Computed values

With r2SCAN+D4, we obtain for tetragonal SCl$_{3}$F$_{3}$ (space group No. 82) a computed E$_{g}$ (direct) of 2.83 eV.
With DFT (PBE), we obtain for cubic K$_{4}$PdSn$_{4}$ (space group No. 216) a formation enthalpy of -0.16 eV atom⁻¹.
Calculations on cubic ordered Rb$_{0.75}$K$_{1.25}$O (space group No. 215) with evGW0 yield a computed bandgap energy of 3.49 eV.
Calculations on BaLaMnFeO6 (space group P4/nmm) with r2SCAN meta-GGA yield a volume of 11.9 Å³ per atom.
Calculations on Fe5(OH)3F7 (space group P1) with r2SCAN+U yield a volume of 10.8 Å³ per atom.
With r2SCAN meta-GGA, we obtain for orthorhombic Li$_{3}$CaF$_{5}$ (space group No. 63) a volumetric mass density of 2.88 g/cc, an energy relative to the most stable decomposition products of 41 meV per atom and a cohesive energy of the solid of 4.73 eV atom⁻¹.
Calculations on orthorhombic KTlBr$_{2}$ (space group No. 38) with r2SCAN+rVV10 yield a net magnetic moment μ of 0.00 μ_B/atom.
With r2SCAN meta-GGA, we obtain for K2FeGeTe4 (space group I-42m) a volumetric mass density of 4.54 g/cc and a cohesive energy of the solid of 3.01 eV atom⁻¹.
Calculations on tetragonal CsNaSnTe$_{2}$ (space group No. 119) with r2SCAN meta-GGA yield a computed E$_{g}$ (direct) of 0.79 eV.
Calculations on CrNbF6 (space group P-1) with r2SCAN+U (remark: the magnetic order is undecided) yield a net magnetic moment μ of 0.00 μ_B/atom.
Calculations on Ba2MgReO6 (space group Fm-3m) with r2SCAN meta-GGA yield a maximum atomic magnetic moment μ$_{max}$ of 0.47 μB, a saturation magnetization of 0.09 T and a Fermi-level spin polarization magnitude of 100 %. In the lab, it shows a saturation moment per atom of 0.0307 μB (2 K, magnetometry at 7 T along the easy [110] axis).
With r2SCAN+rVV10, we obtain for tetragonal RbSrBi (space group No. 129) a volumetric mass density of 4.51 g/cc, an energy relative to the most stable decomposition products of 25 meV per atom and a cohesive energy of the solid of 2.63 eV atom⁻¹.